TiZrO4(100) surface (#31), slab thickness = 7.8 Å by HSE03 -> calculated band gap 5.25 eV [experiment: bulk TiZrO4 (alloy, Pbcn): band gap 3.65 eV (diffuse reflectance at room temperature)]
2H-WTe2 (P63/mmc) by HSE06@PBE -> calculated band gap 1.16 eV [experiment: WTe2 (6-layer polytype, Pmn21): band gap 0.03 eV (film, doped, 2 layers, 10 K, ARPES)]
hexagonal diamond Si (P63/mmc), (0001) surface, 6.4 Å film, hydrogen-capped by GLLB-SC -> calculated band gap 1.99 eV [experiment: bulk Si (4-layer polytype, P63/mmc): band gap 1.2 eV (optical transmission)]
Sc2CS (P3m1), (11-20) surface, 5.6 Å film by r²SCAN+rVV10 -> calculated band gap 1.27 eV
α-quartz SiO2(0001) surface (#154), slab thickness = 10.9 Å by HSE06@PBE -> calculated band gap 5.68 eV [experiment: bulk SiO2 (quartz, P3121): band gap 9.0 eV (approximate)]
TiS3 (#11) by GW (G0W0 from PBE) -> calculated band gap 0.98 eV [experiment: band gap 1.3 eV]
GaScN2 (#123) by mBJ -> calculated band gap 0.97 eV
MgZnGa3AlO8 (R3m) by BLYP -> calculated band gap 3.32 eV